Simulation summary

O6 Pb2 Sc1 Ta1 (#123)
functional: PBE
length of lattice vector a: 4.084 Å
unit cell dimension c: 8.264 Å
D_calc: 8.869 g cm⁻³
average distance from each atom to its closest neighbor: 2.160 Å

S1 Se3 W2 (#156), -1.2% isotropic strain within the (0001) plane
functional: rev-vdW-DF2
length of lattice vector a: 3.229 Å
unit cell dimension c: 12.99 Å
D_calc: 9.015 g cm⁻³
average distance from each atom to its closest neighbor: 2.497 Å
distance from tungsten to the closest atom in its first coordination shell: 2.421 Å
longest W bond length in the first coordination shell: 2.540 Å

As1 Mg2 O5 (#58), -1% uniaxial strain parallel to [010]
functional: PBEsol
remark: doubtful
DOS within ~0.4 eV of E_F: 0.481 states/eV per atom

AgMn4O8 (R-3m), +2.4% uniaxial strain along [11-20], other dimensions held
functional: PBEsol
magnetization M: 0.85 μB per atom

ZrSnSe4, sheet, +4.8% uniaxial strain in its plane, at right angles to a shortest lattice vector
functional: PBE
calculated E_g: 0.00 eV

Pt (Fm-3m)
functional: r2SCAN
V/N: 15.3 A^3/atom
experimental value: volume 15.08 Å³/atom (diffraction)

Al1 Cu1 Ta1 (#38), P = 4 GPa
functional: PBEsol
DOS within ~0.4 eV of E_F: 0.557 states/eV per atom

zirconium tetrachloride (ZrCl4) (#13), -3.6% biaxial strain parallel to (001), zero out-of-plane strain
functional: PBE+D3(BJ)
minimum optical phonon frequency ω_min at the Γ point (imaginary modes negative): 54.31 cm⁻¹
orientationally averaged electronic relative permittivity ε_r,∞: 3.654
mean long-wavelength refractive index: 1.912

wurtzite ZnTe (P63mc)
functional: r2SCAN0
calculated E_g: 3.38 eV
experimental value: ZnTe (P63mc): band gap 2.3 eV (nanostructure, micro-photoluminescence of single nanowires at room temperature)

Mo1 S2 Se2 W1 (#6), +1.5% isotropic strain within the (001) plane
functional: r2SCAN+D3(BJ)
length of lattice vector a: 5.692 Å
unit-cell parameter b: 3.286 Å
unit cell dimension c: 6.559 Å
D_calc: 7.098 g cm⁻³
average distance from each atom to its closest neighbor: 2.455 Å
distance from tungsten to the closest atom in its first coordination shell: 2.410 Å

NaMn7O7F (P3m1)
functional: PBEsol
remark: not the ground state
magnetization M: 2.19 μB per atom

Au1 Co1 Cu1 Fe1 (#25), +0.8% isotropic strain within the (001) plane
functional: EAM (force field)
energy difference ΔE with respect to the unstrained lattice: 0.440 meV/atom
average in-plane stress (tensile positive): 0.702 GPa

In4 S1 Se2 Te1 (#8)
functional: HSE06@PBE
calculated direct band gap: 0.667 eV

Pb3SnTi2O9 (Pmm2), +3.6% biaxial strain in the (010) plane
functional: r2SCAN0
calculated direct band gap: 4.301 eV

B7 In1 N8 (#38), P = 2 GPa
functional: HSE06@PBE
calculated direct band gap: 2.032 eV

Al1 Ge2 O6 Ta1 (#225), P = 2.5 GPa
functional: r2SCAN+rVV10
calculated E_g: 2.35 eV